{"compound": "Mg2AsCl", "space_group": "P3m1, #156", "system": "+1.2% biaxial strain in the (0001) plane", "method": "MACE-MPA-0+D3(BJ) (machine-learned potential)", "remark": "without LO-TO splitting", "ω_max(Γ) [cm^-1]": 320}
{"compound": "CsFeS2", "space_group": "Immm", "system": "-1.5% biaxial strain in the (001) plane", "method": "GGA-PBE", "cell parameter a [Å]": 5.247, "cell parameter along the b axis [Å]": 7.111, "c-axis lattice parameter [Å]": 12.63, "ρ_calc [g/cm3]": 3.565, "mean nearest-neighbour distance [Å]": 2.543, "shortest bond length from Fe to its first coordination sphere [Å]": 2.201, "lab value": "CsFeS2 (Immm): a = 5.42, b = 7.13, c = 11.92 Å (diffraction, on the paper's own axes); unstrained CsFeS2 (Immm): density = 3.64 g/cm³ (X-ray density, X-ray diffraction)"}
{"compound": "Fe6Co2PtNi3", "space_group": "Pm, #6", "system": "-1.2% biaxial strain in the (001) plane", "method": "SevenNet-0 (machine-learned potential)", "cell volume per atom [Å³ per atom]": 12}
{"compound": "LiCu4PAs2", "space_group": "P4/mmm", "method": "optB86b-vdW", "remark": "doubtful: it includes the strain energy of another functional's geometry", "heat of formation [eV atom⁻¹]": 0.0}
{"compound": "InGaNAs", "space_group": "R3m, #160", "method": "GGA-PBE", "N(E) within ~0.2 eV of E_F [states/eV per atom]": 0.108}
{"compound": "CdHgTe2", "space_group": "P3m1, #156", "system": "at 2 GPa", "method": "DFT-LDA", "lowest zone-center optical phonon frequency (negative if imaginary) [cm^-1]": 19.02}
{"compound": "BaSrZr2O6", "space_group": "Amm2, #38", "method": "GGA-PBE", "m_h* (harmonic average over directions) [m_0]": 1.315}
{"compound": "Ba3ZrTi2O9", "space_group": "P4mm, #99", "system": "+2.25% biaxial strain in the (001) plane, other dimensions held", "method": "GGA-PBEsol", "computed electronic band gap [eV]": 1.7}
{"compound": "HgZnTe2", "space_group": "P-4m2, #115", "system": "-3% biaxial strain in the (110) plane", "method": "GGA-PBE", "cell volume per atom [Å³ per atom]": 32}
{"compound": "CdHgSe2", "space_group": "P3m1, #156", "method": "PW91", "polycrystalline shear modulus in the Voigt-Reuss-Hill approximation [GPa]": 14.05, "isotropic Young's modulus in the Voigt–Reuss–Hill (VRH) scheme [GPa]": 38.80, "elastic tensor component C11 [GPa]": 76.96, "elastic tensor component C12 [GPa]": 49.29, "elastic tensor component C13 [GPa]": 38.98, "elastic tensor component C33 [GPa]": 79.44}
{"compound": "LiPdAl2", "space_group": "Fm-3m, #225", "method": "PET-OMAD-S (machine-learned potential)", "lowest zone-center optical phonon frequency (negative if imaginary) [cm^-1]": 192.2}
{"compound": "GaAl", "space_group": "Cm, #8", "method": "r²SCAN", "computed electronic band gap [eV]": 0.0}